First-principles data

- hafnium mononitride (HfN) (space group P6₃/mmc): DFT (PBEsol) ΔEf -1.9 eV atom⁻¹ [expt.: HfN (Fm-3m): formation enthalpy = -374 kJ/mol (298 K)]
- +0.5%-strained H₃C–Si–NH–Si(O)–Br dimer structure: r2SCAN ΔSCF with a full core hole core-level shift (CLS) of N 1s -0.68 eV, Si 2p XPS shift of the right-hand atom 1.99 eV
- niobium in copper at −1.5 GPa and 565 °C: LDA (remark: positive pressure is hydrostatic tension) vacancy–solute binding energy 0.199 eV, impurity relaxation volume 8.28 Å3, attempt frequency 5.53 THz, log10 impurity diffusivity [cm^2/s] -14.15
- CsPt2P2 (space group I4/mmm): r2SCAN+rVV10 ΔEf -0.6 eV atom⁻¹
- scandium oxysulphide (Sc₂O₂S) (space group P6₃/mmc): r2SCAN+rVV10 V/N 13 Å^3/atom [expt.: volume = 13.43 Å³/atom (diffraction)]
- CuInSe₂–30% CuGaSe₂ solid solution with 10^17 cm⁻³ Zn doping, grown at 600 °C (Cu share 1, anion share 1): HSE (33% exact exchange) acceptor ionization energy 0.0393 eV
- Y2RuGa (space group P4/mmm): r2SCAN+rVV10 V/N 21 Å^3/atom
- Zn₄SiTe₆ (space group C222): r2SCAN+rVV10 calculated band gap Eg 1.5 eV
- BaCu₂ (space group P6/mmm): DFT (PBE) V/N 25 Å^3/atom
- CaLaNi₃ (space group Aem2): r2SCAN meta-GGA ΔEf -0.2 eV atom⁻¹
- (213̄0)-oriented Zr₃Mo₂Ga₃B surface (space group P6₃/mcm): r2SCAN meta-GGA E_surf 2.1 J m⁻²
- SrRhGa (space group I4/mmm): r2SCAN+rVV10 V/N 23 Å^3/atom